DFT results

At the LDA level, MoNiAl$_{2}$ (Fm-3m) shows an atomic volume of 13.0 Å³ per atom.
Experiment gives Mg (P63/mmc) a volume of 23.79 Å³/atom (diffraction). At the PBEsol level, hexagonal close-packed Mg shows an atomic volume of 22.5 Å³ per atom.
In experiments on HfSiO4 (I41/amd), the volume is 10.73 Å³/atom (diffraction). According to PBEsol, hafnon (HfSiO$_{4}$) has an atomic volume of 10.8 Å³ per atom.
At the r2SCAN level, K$_{2}$PtBr$_{4}$ (P4/mmm) shows an atomic volume of 34.0 Å³ per atom.
In the lab, C (P63/mmc) at ambient pressure shows a volume of 8.82 Å³/atom (diffraction). At the optB88-vdW level, graphite (C) (P6$_{3}$/mmc) (under 4 GPa) shows an atomic volume of 8.2 Å³ per atom.
At the r²SCAN+rVV10 level, half-Heusler TiNiGe (F-43m) shows an atomic volume of 14.7 Å³ per atom.
At the PBE+D4+U level, CdInAlO$_{4}$ (R3m) shows an atomic volume of 12.4 Å³ per atom.
According to PBEsol, Al$_{4}$PN$_{3}$ (R3m) has an atomic volume of 12.4 Å³ per atom.
As measured, unstrained ZrN (Fm-3m) has a volume of 11.99 Å³/atom (diffraction). According to PBEsol, rock-salt ZrN (Fm-3m) (biaxially strained by +2.4% in the (001) plane) has an atomic volume of 12.2 Å³ per atom.
Measurements on Na2O (Fm-3m) find a volume of 14.25 Å³/atom (diffraction). According to PBE, Na$_{2}$O (Fm-3m) has an atomic volume of 14.7 Å³ per atom.
According to rigid-ion Morse (force field), MgZn$_{2}$O$_{3}$ (I-4m2) (biaxially strained by +2% in the (100) plane) has an atomic volume of 12.1 Å³ per atom.
As measured, SrS (Fm-3m) has a volume of 27.14 Å³/atom (diffraction). According to PBE, B1 SrS has an atomic volume of 27.9 Å³ per atom.
At the PBEsol level, CsK2Sb (Fm-3m) (at 3 GPa) shows an atomic volume of 33.6 Å³ per atom.
Experiment gives SrO (Fm-3m) a volume of 17.01 Å³/atom (diffraction). At the r²SCAN+D3(BJ) level, NaCl-type SrO shows an atomic volume of 17.1 Å³ per atom.
In the lab, Ti (P63/mmc) shows a volume of 17.64 Å³/atom (diffraction). According to LAK, face-centered cubic Ti has an atomic volume of 18.3 Å³ per atom.
In experiments on ZnTe (F-43m), the volume is 28.22 Å³/atom (diffraction). At the PET-OMAD-S (machine-learned potential) level, rock-salt ZnTe shows an atomic volume of 22.7 Å³ per atom.